DFT results

Experimentally, unstrained GaAs (zincblende, F-43m) has a band gap of 1.42 eV (300 K, spectroscopic ellipsometry). GW (G0W0 from PBE) predicts that 2H-GaAs (uniaxial [11-20] strain of -2.25%, laterally clamped) has a theoretical E_g^dir of 1.423 eV.